Calculated properties

Crystal, Symmetry, Case, Functional, Remark, Result, experiment
L11 PtCu, R-3m, -1% biaxial strain in the (0001) plane, BLYP, -, atomic volume 15 Å^3/atom, -
monoclinic strontium hafnium tin oxide Sr2HfSnO6, "C2/m, monoclinic", at 3 GPa, optB88-vdW, -, atomic volume 14 Å^3/atom, -
PbGeSi14, P-42m, +2% biaxial strain in the (100) plane, GGA-PBEsol, -, E_strained − E_unstrained 7.275 meV per atom; average of the two in-plane principal stresses (tension taken as positive) 2.770 GPa, -
trigonal lanthanum yttrium oxide, "P3m1, trigonal", -, GGA-PBEsol, -, heat of formation -3.6 eV per atom, -
Zn5S3SeTe, R3m, -, GGA-PBE, -, lattice constant a 3.997 Å; unit-cell parameter c 49.08 Å; calculated density 4.620 g/cm³; mean nearest-neighbour distance 2.401 Å; shortest center-to-vertex distance in the Zn coordination polyhedron 2.339 Å; maximum first-shell bond length around zinc 2.661 Å, -
copper(II) chloride, -, isolated sheet, GGA-PBE, doubtful, lattice constant a 3.322 Å; b lattice parameter 7.563 Å, -
SrZr3O6, P4/mmm, -, GGA-PBE, -, DOS(EF) 0.567 states/eV per atom, -
monoclinic ordered Sn0.5Ge0.5Te, "C2/m, monoclinic", R-3m-ordered, SCAN, doubtful: it includes the strain energy of another functional's geometry, relative energy vs. C2 ordering -2.738 meV per atom, -
Ga3AlN4, P3m1, at 10 GPa, GGA-PBEsol, -, atomic volume 11 Å^3/atom, -
orthorhombic vanadium cobalt silicide VCoSi, "Amm2, orthorhombic", -1.5% biaxial strain parallel to (001), GGA-PBEsol, -, maximum first-shell bond length around cobalt 2.731 Å; strain along the (001) plane normal 1.064 %, -
Ni3CuAl4, R-3m, "+2% biaxial strain in the (0001) plane, other dimensions held", SevenNet-l3i5 (machine-learned potential), -, E_strained − E_unstrained 10.55 meV per atom; average of the two in-plane principal stresses (tension taken as positive) 6.544 GPa, -
GeSiO4, Cmmm, -, GGA-PBEsol, -, atomic volume 9 Å^3/atom, -
Ga3P2As, Imm2, -, PBE+D3(BJ), doubtful, electron effective mass 0.09 m0, -
trigonal tantalum molybdenum nitride TaMoN, "P3m1, trigonal", using the HfMoN cell parameters, DFT-LDA, -, calculated band gap Eg 0.0 eV, -
cubic lanthanum aluminate, "Pm-3m, cubic", uniaxially strained by +1% along [001], GW (G₀W₀@PBE), -, calculated minimum direct energy gap 4.815 eV, "unstrained LaAlO3 (R-3c): band gap 5.6 eV (single crystal, optical measurement)"
tetragonal intermetallic Au2Mg, "I4/mmm, tetragonal", -, GGA-PBEsol, -, wavenumber of the lowest-lying optical phonon at the Brillouin zone centre (negative if imaginary) 87.56 cm^-1, -
InAuO, P4/mmm, -, SevenNet-0 (machine-learned potential), doubtful: it relaxed to a cell whose proportions differ from the given one's by over 8%, wavenumber of the lowest-lying optical phonon at the Brillouin zone centre (negative if imaginary) -60.98 cm^-1, -
gallium selenide, -, "isolated sheet, εxx = +1.6%, other strain components zero, x ∥ shortest lattice vector", HSEsol, -, VBM depth below vacuum 6.4 eV, -
monoclinic chromium(II) fluoride, "P2_1/c, monoclinic", uniaxially strained by +1.5% along [100], SevenNet-0+D3(BJ) (machine-learned potential), doubtful: it relaxed to a cell whose proportions differ from the given one's by over 8%, E_strained − E_unstrained 0.175 meV per atom; axial stress under uniaxial loading (tensile positive) 0.303 GPa, -
orthorhombic ordered Nb0.5Ta0.5VSi2, "Pmmm, orthorhombic", -, WC, -, calculated band gap Eg 0.0 eV, -
nickel iodide, -, isolated sheet, DFT-LDA, -, wavenumber of the lowest-lying optical phonon at the Brillouin zone centre (negative if imaginary) 81.16 cm^-1, -
ordered W0.5Mo0.5SSe, -, "isolated sheet, biaxial in-plane strain ε = +0.8%", Stillinger-Weber (force field), -, E_strained − E_unstrained 1.636 meV per atom; mean normal membrane stress (tension positive) 1.081 N/m, -
trigonal PtW3S5Se3, "P3m1, trigonal", -, r²SCAN, doubtful: it includes the strain energy of another functional's geometry, heat of formation -0.5 eV per atom, -
hexagonal zirconium nitride, "P6_3/mmc, hexagonal", -3% biaxial strain parallel to (0001), PET-OMat-S (machine-learned potential), -, E_strained − E_unstrained 37.27 meV per atom; average of the two in-plane principal stresses (tension taken as positive) -16.82 GPa, -
Ba2AgAuBi2, P-6m2, -, DFT-LDA, -, Voigt–Reuss–Hill shear modulus 26.22 GPa; Young's modulus (Voigt–Reuss–Hill average) 66.41 GPa; elastic stiffness constant C11 108.6 GPa; elastic stiffness constant C12 51.34 GPa; elastic stiffness constant C13 25.12 GPa; elastic stiffness constant C33 50.41 GPa, -
orthorhombic indium silver oxide InAgO, "Pma2, orthorhombic", -, rev-vdW-DF2, -, atomic volume 19 Å^3/atom, -
Re2SSe3, P-3m1, -, PBE+D3(BJ), -, atomic volume 18 Å^3/atom, -
hexagonal titanium hafnium silicide TiHfSi, "P6_3/mmc, hexagonal", +1.2% biaxial strain parallel to (0001), GGA-PBEsol, doubtful, density of states within about 0.2 eV of the Fermi energy 0.369 states/eV per atom, -
tetragonal Na4BN2Cl, "P4/mmm, tetragonal", using the Cu4BN2Cl cell parameters, PET-MAD-S 1.6 (machine-learned potential), without LO-TO splitting, highest-frequency Γ mode without LO–TO splitting 1728 cm^-1, -
CrNiTe2, P-3m1, -, GGA-PBEsol, -, atomic volume 19 Å^3/atom, -
W2PtNi, Pmmm, -, PET-OMat-S (machine-learned potential), -, atomic volume 15 Å^3/atom, -
trigonal Cd3STe2, "P3m1, trigonal", -, Stillinger-Weber (force field), -, bulk modulus B 48 GPa, -